Task: estimate the r2SCAN result for orthorhombic Ba2Ge2Ti in Ibam, no. 72.
Answer: formation energy -0.6 eV per atom

Task: estimate the r2SCAN result for tetragonal C7Ca3Sc2 in I4/mmm, no. 139.
Answer: volume 14 Å³ per atom

Task: estimate the HSE06 result for orthorhombic HLuO2 in Pmn2_1, no. 31.
Answer: theoretical least direct gap 5.58 eV, density 8.42 g/cm³ and energy above competing phases 41 meV/atom

Q: What does r2SCAN give for cubic AuCsO2 in Im-3m, no. 229?
A: The formation energy is -0.6 eV per atom.

Task: estimate the HSEsol result for hexagonal AuLi2P in P6_3/mmc, no. 194.
Answer: formation energy -0.6 eV per atom

Task: estimate the r2SCAN+rVV10 result for orthorhombic BeFeP2V2 in Pccm, no. 49.
Answer: formation energy -0.6 eV per atom

Task: estimate the r2SCAN result for hexagonal Co3LuNi2 in P6/mmm, no. 191.
Answer: volume 13 Å³ per atom

Q: What does PBE give for cotunnite-type Cl2Eu?
A: The density is 4.73 g/cm³, the energy above competing phases is 20 meV/atom and the cohesive energy is 4.00 eV/atom.
When it is measured, the density is 4.9 g/cm³ (PbCl2 type, 298 K, X-ray diffraction).

Q: What does r2SCAN+U give for CoMnO2 in P21/c?
A: The net magnetic moment is 0.0 μB per atom.

Task: estimate the r2SCAN+U+rVV10 result for orthorhombic Cl2Co2O5Sr3 in Immm, no. 71.
Answer: volume 15 Å³ per atom
Experiment gives Cl2Co2O5Sr3 (I4/mmm) a volume of 15.33 Å³/atom (diffraction).

Task: estimate the r2SCAN result for rhombohedral Ca2Ni17 in R-3m, no. 166.
Answer: formation energy 0.0 eV per atom

Task: estimate the r2SCAN result for trigonal LiMn2Sb2 in P-3m1, no. 164.
Answer: net magnetic moment 0.0 μB per atom